DFT results

formula, symmetry, system, method, remark, result, experiment
SmTaO4, C2/c, -, DFT-HSE06, 4f levels left out, calculated band gap 5.7 eV, optical gap 3.68 eV (diffuse reflectance)
TlLaTeSe, F-43m, temperature: 300, r²SCAN+rVV10, -, phonon thermal conductivity along the c axis at 300 K from r2SCAN Boltzmann transport calculations 0.90 W/m-K, -
Nb3V3O8, "P21/m, #11", -, r²SCAN+U, -, "largest atomic magnetic moment 2.19 Bohr magnetons; magnetisation μ0M 0.00 T; lowest energy among non-FM spin configurations, referenced to FM -84.8 meV per magnetic atom", -
NaGaSb4, "C2, #5", -, r²SCAN+rVV10, -, E_form -0.2 eV/atom, -
CuZn2GaS4, I-42m, -, DFT-r2SCAN, -, V/N 19 Å^3/atom, "volume 19.03 Å³/atom (299 K, diffraction)"
LiMoN2, "P63/mmc, #194", (10-13) slab, DFT-r2SCAN, -, E_surf 1.1 J m⁻², -
LaNpO4, "P4/mmm, #123", -, r²SCAN+U, the magnetic order is undecided, "largest atomic magnetic moment 1.96 Bohr magnetons; magnetisation μ0M 0.28 T; lowest energy among non-FM spin configurations, referenced to FM 0.0 meV per magnetic atom", -
Nb2MoO8, P21, -, r²SCAN+rVV10, -, mass density 5.14 g cm⁻³; energy above the convex hull of competing phases 12 meV atom⁻¹; cohesive energy (E_coh) 6.46 eV/atom, -